Simulation summary

PBEsol+DMFT at 600 K with a fixed double counting, paramagnetic predicts that FePd2ZnAs in P4/nmm (double counting: fixed, bands: pbesol, kelvin: 600) has a DMFT-calculated electronic gap of the paramagnet of 0.0 eV, a DFT+DMFT mass enhancement factor of 2.45, a linear specific-heat coefficient γ (DMFT, per f.u.) of 15.2 mJ/(mol K²), a largest screened local moment along one axis from paramagnetic DMFT of 1.40 Bohr magnetons and a maximum root-mean-square z component of the instantaneous local moment in DMFT of 2.22 Bohr magnetons. When BP (F-43m) is measured, the density is 2.9 g/cm³. When BP (F-43m) is measured, the smallest direct gap is 4.25 eV (film, photo- and electroreflectance). r2SCANh predicts that c-boron phosphide has a calculated minimum direct band gap of 4.19 eV, a calculated density of 2.99 g/cm³ and an energy above the lowest-energy combination of other phases of -304 meV atom⁻¹. r2SCAN+U+rVV10 gives Bi2CuCoO6 in C2/m a calculated density of 8.02 g/cm³ and an energy above the lowest-energy combination of other phases of 40 meV atom⁻¹. r2SCAN+rVV10 predicts that Zn2AuSbO6 in P-1 has a heat of formation of -1.2 eV/atom. r2SCAN+rVV10 predicts that Sc2TaS5 in P-1 has a heat of formation of -1.8 eV/atom. r2SCAN gives Zn2GeO3 in P-1 an average volume per atom of 14 Å3/atom. r2SCAN predicts that LaTiVO6 in P-1 has a heat of formation of -3.3 eV/atom. r2SCAN gives ScGaN2 in R-3m a net spin moment of 0.0 μB/atom. r2SCAN+rVV10 gives ZnGa2As2 in Pmn21 a calculated bandgap energy of 0.0 eV. r2SCAN+rVV10 predicts that TaCo2As3 in P-6 has an average volume per atom of 15 Å3/atom. r2SCAN predicts that NbFeGe in Pnma has a heat of formation of -0.4 eV/atom. G0W0@HSE06 with spin-orbit coupling predicts that SnSb2Te4 in R-3m has a signed inversion gap at the G0W0 level (negative when bands are inverted) of 0.19 eV, an energy margin of the topological classification (G0W0) of 0.19 eV and a lasting inversion energy E_inv at the G_0W_0 level of 0.19 eV.